Compound; Symmetry; Case; Theory; Remark; Result; lab value
Bi₂SiN₂O₂; P3̄m1; -; DFT-r2SCAN; -; atomic volume 17.0 Å³ per atom; -
Nd₂CuO₄; I4/mmm; -; DFT-PBEsol; -; ΔE_f -2.66 eV atom⁻¹; -
Ni₅GaP; P4/mmm; -; DFT-HSE06; -; "D(E) averaged from about 0.2 eV below to about 0.2 eV above E_F 0.102 states/eV per atom; VRH shear modulus G 99.79 GPa; VRH Young's modulus 257.2 GPa; C11 310.9 GPa; C12 163.4 GPa; C13 139.5 GPa"; -
ordered In₀.₅Ga₀.₅P₀.₅As₀.₅; Pmm2; -; PET-OMAD-S (machine-learned potential); -; atomic volume 24.0 Å³ per atom; -
La₂PdAl; P4/mmm; -; DFT-PBEsol; -; softest optical mode frequency at q = 0 (negative if unstable) -52.11 cm^-1; -
LiLa₂RuO₆; P2₁/c; -2.4% equibiaxial strain in (001); DFT-HSE06; -; "highest spin moment of any atom 2.111 μ_B; median photon energy of the optical transitions 8.488 eV"; unstrained LiLa2RuO6 (P21/c): ordered moment = 2.2 μB (powder, for Ru, neutron diffraction)
IrAu7; Fm-3m; -; vdW-DF2; -; ΔE_f 0.16 eV atom⁻¹; -
low-temperature monoclinic BaBiO₃; P2₁/c; sheared by +1.2% between the [010] and [100] axes; DFT-PBEsol; -; "strain energy 0.404 meV atom⁻¹; τ 0.642 GPa"; -
FePd₄Ni₄; C2/m; -; DFT-PBEsol; -; "longitudinal wave velocity of the polycrystalline aggregate 5.509 km s⁻¹; speed of sound (shear waves, polycrystal) 2.816 km s⁻¹; Θ_D (elastic) 404.6 K"; -
WPdNi₂Ge₂; P4mm; -; DFT-HSE06; -; atomic volume 13.5 Å³ per atom; -
Ti₂Co₃Cu; R3̄m; -; PET-OMat-S (machine-learned potential); -; atomic volume 12.6 Å³ per atom; -
Sr₃Ge₂O₇; I4/mmm; -3% [110] uniaxial strain; DFT-r2SCAN; -; "hole conductivity effective mass (directional harmonic mean) 1.095 mₑ; strain energy 10.28 meV atom⁻¹; σ_uniaxial (tensile > 0) -8.931 GPa"; -
La₄NiO₈; Cmmm; -1% [001] uniaxial strain; DFT-r2SCAN; -; calculated lowest direct bandgap 0.964 eV; -
VFeNi₂; P4/mmm; -; BEEF-vdW; doubtful; total magnetic moment per atom 0.21 μ_B/atom; -
Ba₆MgAu; I4/mmm; -; PET-OMat-S (machine-learned potential); -; "VRH shear modulus G 7.40 GPa; VRH Young's modulus 18.26 GPa; C11 20.38 GPa; C12 10.12 GPa; C13 6.16 GPa; C33 18.20 GPa"; -
Ba₂GaTaO₆; Fm3̄m; -; SevenNet-l3i5 (machine-learned potential); -; atomic volume 13.6 Å³ per atom; -